First-principles data

Q: What does PBEsol give for Ti2TaWAl8 (Imm2) (+0.75% uniaxial strain along [100])?
A: The V/N is 15.5 Å3/atom.

Q: What does GFN1-xTB (tight binding) give for CaF2-type CoSi₂ (-2.25% biaxial strain in the (110) plane)?
A: The V/N is 13.4 Å3/atom.
In experiments on unstrained CoSi2 (Fm-3m), the volume is 12.87 Å³/atom (diffraction).

Task: estimate the PBEsol result for delta-MoN (P6₃mc, #186) (-1.5% biaxial strain in the (0001) plane).
Answer: V/N 9.6 Å3/atom
When unstrained MoN (P63mc) is measured, the volume is 10.01 Å³/atom (diffraction).

Q: What does LDA (VWN) give for cubic BiSi₃ (Im3̄m, #229) (-1% biaxial strain in the (001) plane)?
A: The D(E) averaged from about 0.2 eV below to about 0.2 eV above E_F is 0.544 states/eV per atom.

Q: What does SCAN give for orthorhombic ordered PbZr₀.₅Ti₀.₅O₃ (Pmm2, #25) (remark: doubtful: it includes the strain energy of another functional's geometry)?
A: The formation enthalpy is -2.69 eV per atom.

Q: What does PBE give for defect chalcopyrite CdGa₂Te₄ (+1.5% uniaxial strain along [001])?
A: The V/N is 33.6 Å3/atom.
Experimentally, unstrained CdGa2Te4 (I-4) has a volume of 31.32 Å³/atom (diffraction).

Q: What does PBEsol give for trigonal HfZr₂O₆ (P3̄m1, #164)?
A: The reciprocal of the direction-averaged inverse hole effective mass is 0.704 m0.

Task: estimate the PET-OMAD-S (machine-learned potential) result for orthorhombic ordered LiTa₀.₅Nb₀.₅O₃ (Amm2, #38).
Answer: V/N 13.8 Å3/atom

Q: What does PBEsol give for Ta2O4S (C2/m) (at 6 GPa)?
A: The V/N is 19.7 Å3/atom.

Task: estimate the PET-OMAD-S (machine-learned potential) result for NbSiC2 (P3m1) (-1% biaxial strain in the (0001) plane).
Answer: elastic strain energy 2.747 meV per atom and direction-averaged in-plane stress σ_ip (positive for tension) -3.662 GPa

Q: What does vdW-DF-C09 give for tetragonal ordered Ba₃Si₀.₅Ge₀.₅O₅ (I4̄2m, #121) (-1% biaxial strain in the (110) plane)?
A: The calculated direct gap E_g,dir is 3.269 eV.

Q: What does MACE-MPA-0 (machine-learned potential) give for CoPt3Ni2Si3 (P3m1)?
A: The incompressibility is 165 GPa.

Q: What does LDA give for monoclinic CdHg₂Zn₃O₆ (Cm, #8) (-3% biaxial strain in the (100) plane)?
A: The elastic strain energy is 8.512 meV per atom and the direction-averaged in-plane stress σ_ip (positive for tension) is -3.282 GPa.

Q: What does PBE give for tetragonal SrC₂ (remark: without LO-TO splitting)?
A: The highest optical phonon frequency at Γ is 1860 cm-1.
As measured, it has a highest zone-centre phonon of 1852 cm⁻¹ (Raman).

Q: What does PBEsol give for orthorhombic ZrTa₂W₂C₅ (Imm2, #44)?
A: The V/N is 11.0 Å3/atom.

Q: What does MACE-MPA-0 (machine-learned potential) give for orthorhombic ordered Ba₀.₅Sr₀.₅ZrO₃ (Pmm2, #25)?
A: The lowest q = 0 optical phonon frequency ν_opt (minus sign if imaginary) is 54.54 cm-1.